First-principles data

We ran GFN1-xTB (tight binding) on monoclinic NbS3SeW [C2/m] (-1.5% isotropic strain within the (100) plane) (remark: doubtful: the cells may differ in a second way, such as a distortion that only some of them made, so their differences needn't come from the stated change) and found that its V/N is 16.6 Å³ per atom.
When rutile stannic oxide is calculated with PBEsol (remark: doubtful: it includes the strain energy of another functional's geometry), the formation enthalpy is -1.76 eV/atom. Experimentally, SnO2 (P42/mnm) has a formation enthalpy of -138.8 kcal/mol, or -2.006 eV/atom (rutile).
We ran MACE-MPA-0 (machine-learned potential) on rhombohedral ordered HgS0.5Se0.5 [R3m] and found that its lowest Γ-point phonon frequency excluding acoustic modes (imaginary reported as negative) is 22.68 cm-1.
We ran PBE on rhombohedral ordered GeS0.5Te0.5 [R3m] and found that its V/N is 24.4 Å³ per atom.
When orthorhombic LaNaO6Sn2 [Imm2] is calculated with r²SCAN, the CBM effective mass is 0.40 mₑ.
When monoclinic ordered Hf0.75Ti0.25N [P21/m] (+2.4% isotropic strain within the (100) plane) is calculated with PBEsol, the DOS within ~0.4 eV of EF is 0.332 states/eV per atom, the E(ε) − E(0) is 20.44 meV atom⁻¹ and the direction-averaged in-plane stress σip (positive for tension) is 12.32 GPa.
When orthorhombic ordered Cd0.5Zn0.5O [Pmc21] is calculated with RPBE, the V/N is 14.9 Å³ per atom.
When HfSi [Fm-3m] is calculated with LDA, the DOS within ~0.2 eV of EF is 0.266 states/eV per atom and the average Fermi velocity is 4.449 10⁵ m/s.
When rock-salt lanthanum antimonide [Fm-3m] is calculated with r²SCAN, the V/N is 35.3 Å³ per atom. Measurements on it find a volume of 34.35 Å³/atom (diffraction).
We ran GLLB-SC on monoclinic ordered Mg0.5Zn0.5O [Cm] and found that its hole conductivity effective mass (directional harmonic mean) is 1.097 mₑ.
When cubic GeNi4O8Si [F-43m] (-3% isotropic strain within the (001) plane) is calculated with LDA, the net magnetization is 0.57 Bohr magnetons per atom.
When tetragonal Hf2NiRu [P4/mmm] (-1% isotropic strain within the (001) plane) is calculated with LDA+SOC, the calculated electronic band gap is 0.00 eV.
When cubic bismuth monoiodide (BiI) [F-43m] is calculated with r2SCAN+D3(BJ), the V/N is 51.8 Å³ per atom. In the lab, BiI (C2/m) shows a volume of 39.78 Å³/atom (diffraction).
When InGaAlP3 [P3m1] (P3m1 order with 33% unlike pairs) is calculated with PBE+D3, the calculated electronic band gap is 0.96 eV.
We ran AM05 on low quartz (silicon dioxide) ([0001] axis strained uniaxially by +2%) and found that its V/N is 12.5 Å³ per atom. Experimentally, unstrained SiO2 (P3221) has a volume of 12.55 Å³/atom (diffraction).
When cubic argentous oxide [Pn-3m] is calculated with HSEsol, the calculated lowest direct bandgap is 1.195 eV. Measurements on it find a band gap of 1.35 eV (approximate).
We ran CHGNet 0.3.0 (machine-learned potential) on body-centered cubic vanadium and found that its modulus of rigidity (Hill average) is 47.02 GPa, its Young's modulus E in the Hill approximation is 128.6 GPa, its elastic stiffness c11 is 231.6 GPa, its elastic stiffness c12 is 126.0 GPa, its elastic stiffness c44 is 43.52 GPa and its Poisson's ratio (Voigt–Reuss–Hill average) is 0.367. In the lab, V (Im-3m) shows a shear modulus of 46.4 GPa, a Young's modulus of 132 GPa, a C11 of 228 GPa (cubic, single crystal, 293 K), a C12 of 119 GPa (single crystal, 300 K), a C44 of 42.5 GPa (single crystal, 293 K, ultrasonic) and a Poisson's ratio of 0.37 (bcc, 298 K).
When tetragonal Co5NiTa2Ti2 [P4/mmm] is calculated with WC, the net magnetization is 0.33 Bohr magnetons per atom.
When trigonal S7SeSn2Zr2 [P3m1] is calculated with PBE+D3(BJ), the hole conductivity effective mass (directional harmonic mean) is 0.304 mₑ.
We ran PBE on monoclinic BN2Sc [C2/m] and found that its DOS within ~0.2 eV of EF is 0.123 states/eV per atom.
We ran CHGNet 0.3.0 (machine-learned potential) on rhombohedral FeO3P [R3m] (remark: doubtful: it relaxed to a cell whose proportions differ from the given one's by over 8%) and found that its V/N is 15.9 Å³ per atom.
When AlTaO4 [Pc] is calculated with LDA, the Al-site bond length averaged over the 7 nearest neighbours is 2.054 Å.
We ran PBE on tetragonal AlBSb2 [P-4m2] (remark: doubtful: the k-mesh, or the interpolation on it, may be too coarse) and found that its modulus of rigidity (Hill average) is 36.07 GPa, its Young's modulus E in the Hill approximation is 91.53 GPa, its elastic stiffness c11 is 104.6 GPa, its elastic stiffness c12 is 44.18 GPa, its Poisson's ratio (Voigt–Reuss–Hill average) is 0.269 and its HV (empirical estimate) is 5.446 GPa.
We ran PBE on a two-dimensional structure of vanadium diselenide (VSe2) (uniaxial ε = -1.5% along the shortest lattice translation) and found that its mean distance to the closest neighbouring atom is 2.489 Å, its separation of the outermost nuclei along the surface normal is 3.174 Å, its minimum first-shell distance around V is 2.489 Å, its longest V bond length in the first coordination shell is 2.501 Å and its transverse in-plane strain ε_trans is 0.265 %.
When orthorhombic CrMoN2 [Pmm2] is calculated with PBEsol, the V/N is 9.0 Å³ per atom.
When FePtNi6 [P4/mmm] (+3% uniaxial strain along [110]) is calculated with MACE-MPA-0 (machine-learned potential), the E(ε) − E(0) is 7.474 meV atom⁻¹ and the applied uniaxial stress (σ > 0 for tension) is 6.416 GPa.
When monoclinic ordered Mg0.25Hg0.75O [Pm] is calculated with PBEsol, the a-axis length is 5.852 Å, the b is 3.501 Å, the c is 6.239 Å, the mass density is 8.963 g/cm3, the mean distance to the closest neighbouring atom is 2.114 Å and the cell angle beta (conventional cell) is 90.36 deg.
We ran LDA+U on marcasite-type iron diselenide (+2% biaxial strain parallel to (010), zero out-of-plane strain) (remark: without LO-TO splitting) and found that its maximum zone-center phonon frequency (no LO-TO splitting) is 330 cm-1.
When orthorhombic CoHf3NiSi3 [Amm2] is calculated with PBE, the formation enthalpy is -0.86 eV/atom.
When hcp La [P63/mmc] is calculated with PBEsol+SOC, the DOS within ~0.2 eV of EF is 1.967 states/eV per atom and the average Fermi velocity is 3.309 10⁵ m/s.
When tetragonal hafnium dioxide (HfO2) [P42/nmc] (under 4 GPa pressure) is calculated with GW (G0W0 from PBE), the calculated lowest direct bandgap is 6.443 eV. Experimentally, HfO2 (monoclinic, P21/c) at ambient pressure has a smallest direct gap of 5.61 eV (powder, 300 K, diffuse reflectance).
When Mg5SnO6 [Cmmm] (at 5 GPa) is calculated with r²SCAN, the V/N is 10.5 Å³ per atom.